Formula  Symmetry  System  Method  Remark  Result  observed
magnesium zinc sulfide MgZnS2  P-4m2, #115  +1.5% biaxial (001) strain at constant perpendicular cell length  SCAN  -  strain energy 4.389 meV atom⁻¹; ⟨σ_∥⟩ (tension positive) 2.305 GPa  -
intermetallic IrAg2Cu2Al5  Cm, #8  -  PET-OMat-S (machine-learned potential)  -  bulk modulus 103 GPa  -
cesium magnesium iridium chloride CsMgIrCl6  P312, #149  -  r²SCAN  -  extinction coefficient at 193 nm 1.192  -
TiNbN2  P4/mmm  -0.8% biaxial strain in the (001) plane  HSE  -  calculated energy band gap 0.0 eV  -
strontium platinum bromide SrPtBr6  R-3m, #166  -  r²SCAN+D3(BJ)  -  volume 33 Å^3/atom  -
AuS2Cl  C2221, #20  in the unit cell of AuS2Br  HSE06+D3  -  calculated direct band gap 1.965 eV  -
ZnGeSi2N4  I-4, #82  -  PET-OMat-S (machine-learned potential)  -  min. optical phonon freq. at Γ (imag. as negative) 152.1 cm^-1  -
hafnium tantalum selenide HfTaSe4  P-3m1, #164  -  r²SCAN+D3(BJ)  -  volume 24 Å^3/atom  -
gallium sulfide GaS  R-3m, #166  biaxially strained by -2% in the (10-10) plane  vdW-DF  -  calculated direct band gap 1.878 eV  GaS (3-layer polytype, R-3m): band gap = 2.55 eV (film, room-temperature photoluminescence)
rubidium rhodium sulfide RbRhS2  R3m, #160  in the unit cell of CsRhS2  BEEF-vdW  -  bulk modulus 44 GPa  -
strontium iron ruthenium oxide SrFeRuO6  P312, #149  -  SevenNet-0 (machine-learned potential)  -  volume 14 Å^3/atom  -
Hg3ZnS2Se2  Cmm2, #35  -  PET-OMat-S+D3(BJ) (machine-learned potential)  -  min. optical phonon freq. at Γ (imag. as negative) 16.01 cm^-1  -
intermetallic CsBaHgBi  F-43m, #216  -  GGA-PBEsol  without LO-TO splitting  maximum zone-center phonon frequency (no LO-TO splitting) 80 cm^-1  -
lead sulfide PbS2  P63mc, #186  in the unit cell of SnS2  r²SCAN+rVV10  -  average nearest-neighbor distance 2.644 Å; ⟨d_NN⟩ (Pb site, 6-fold coordination) 2.645 Å  -
Zr2BAs  Cmcm, #63  -  r²SCAN  -  crystal density 6.578 g/cm3; average nearest-neighbor distance 2.505 Å; lattice parameter a 3.710 Å; lattice parameter b 20.79 Å; unit-cell parameter c 3.512 Å; ⟨d_NN⟩ (As site, 6-fold coordination) 2.739 Å  -
Sn2GeSi5  Amm2  -  GGA-PBEsol  -  v_t (polycrystal) 3.374 km s⁻¹; elastic Debye temperature θ_D 388.4 K  -
Cs2PoI6  Fm-3m, #225  -  r²SCAN  -  lattice parameter a 12.00 Å; crystal density 4.749 g/cm3; average nearest-neighbor distance 3.284 Å  a = 11.698 Å (cubic)
chromium chloride CrCl3  Pm-3m, #221  in the unit cell of MoCl3  WC  -  calculated energy band gap 0.0 eV  unstrained CrCl3 (phase not stated): band gap = 3.0 eV (bulk)
intermetallic NbW2AgAl5  C2, #5  biaxially strained by -1% in the (100) plane  MACE-MPA-0 (machine-learned potential)  -  strain energy 0.332 meV atom⁻¹; ⟨σ_∥⟩ (tension positive) -0.825 GPa  -
Hf2ZrSiS8  P-42m, #111  -  GAM  -  volume 20 Å^3/atom  -
cadmium zirconium oxide Cd2Zr3O8  C2/m, #12  biaxially strained by +0.5% in the (010) plane  r²SCAN  -  strain energy 0.394 meV atom⁻¹; ⟨σ_∥⟩ (tension positive) 1.123 GPa  -
intermetallic Ta5Os  P4/mmm, #123  -  GGA-PBEsol  -  electronic density of states near the Fermi level (within about 0.2 eV) 0.684 states/eV per atom; Hill-averaged shear modulus G_H 95.75 GPa; polycrystalline Young's modulus (Hill) 253.9 GPa; stiffness matrix element C11 350.9 GPa; stiffness matrix element C12 204.9 GPa; stiffness matrix element C13 184.3 GPa  -
AlB4N5  I-4m2, #119  biaxially strained by -1% in the (100) plane  RS-DDH  -  calculated direct band gap 5.639 eV  -
intermetallic CoPt3  Pm-3m, #221  uniaxial strain ∥ [001]: +1%  r²SCAN  -  magnetic moment per atom 0.8 μ_B/atom  unstrained Co0.25Pt0.75 (Pm-3m): saturation moment per atom = 0.7 μB